tetragonal RhPt4Al5 [P4/m] by PET-MAD-S 1.6 (machine-learned potential) → cell volume per atom 14 Å³ per atom
Ca3Zn3BiSb2H3 [R3] by r2SCAN → cell volume per atom 20 Å³ per atom
MgLaCuGa [F-43m] by r2SCAN → cell volume per atom 21 Å³ per atom
tetragonal ZrAgGa2 [P4/mmm], at 4.5 GPa by PBEsol → cell volume per atom 16 Å³ per atom
monoclinic In5GaAs2Sb4 [C2] by HSE06 → cell volume per atom 32 Å³ per atom
MgYZn2Hg [I-4m2] by r2SCAN-L → cell volume per atom 21 Å³ per atom
triclinic LiTe [P-1] by PET-OMat-S (machine-learned potential) → cell volume per atom 28 Å³ per atom
BaAs2InS4 [I222] by HSE06 → cell volume per atom 24 Å³ per atom
Ti3Sn [Cmcm] by PET-OMat-S (machine-learned potential) → cell volume per atom 18 Å³ per atom
CuAu-ordered CuAlSe2 [P-4m2], -0.8% uniaxial strain along [110] by rVV10 → cell volume per atom 22 Å³ per atom; vs experiment: unstrained CuAlSe2 (I-42d): volume 21.54 Å³/atom (diffraction)
ZrS2 [P63mc], +2.4% uniaxial strain along [0001] by HSE06+D3 → cell volume per atom 24 Å³ per atom
trigonal tin selenide (SnSe) [P3m1], +1.2% biaxial strain in the (0001) plane by LDA (remark: doubtful: it relaxed to a cell whose proportions differ from the given one's by over 8%) → cell volume per atom 28 Å³ per atom; vs experiment: unstrained SnSe (Fm-3m): volume 27.27 Å³/atom (diffraction)
KSeO2F [P21/m], -0.8% uniaxial strain along [100] by PBEsol → cell volume per atom 18 Å³ per atom
PdCu3 [R-3m] by HSE06 → cell volume per atom 13 Å³ per atom; vs experiment: PdCu3 (P4/mmm): volume 12.50 Å³/atom (diffraction)
orthorhombic InZrF5 [Imm2] by r2SCAN → cell volume per atom 21 Å³ per atom
CuScAl4O8 [R3m] by HSE06 → cell volume per atom 10 Å³ per atom
orthorhombic K3AuO2 [Ibam] by SevenNet-l3i5 (machine-learned potential) → cell volume per atom 21 Å³ per atom
trigonal CsPbGaCl6 [P312] by MACE-MPA-0+D3(BJ) (machine-learned potential) → cell volume per atom 35 Å³ per atom
tetragonal AgLaCuGa2 [I-4m2] by SOGGA11 → cell volume per atom 21 Å³ per atom
monoclinic silicon phosphide (SiP) [Cm] by vdW-DF3-opt1 → cell volume per atom 20 Å³ per atom; vs experiment: SiP (Cmc21): volume 20.64 Å³/atom (293 K, diffraction)
hexagonal NaSnAs [P6_3mc] by rev-vdW-DF2 → cell volume per atom 28 Å³ per atom
Pb2SSe [C2/m], -1% biaxial strain in the (001) plane by PET-OMAD-S (machine-learned potential) → cell volume per atom 27 Å³ per atom
cubic Ti3TaN [Pm-3m] by MS0 → cell volume per atom 14 Å³ per atom
tetragonal WZnAl2 [I-4m2], at 15 GPa by PBEsol → cell volume per atom 13 Å³ per atom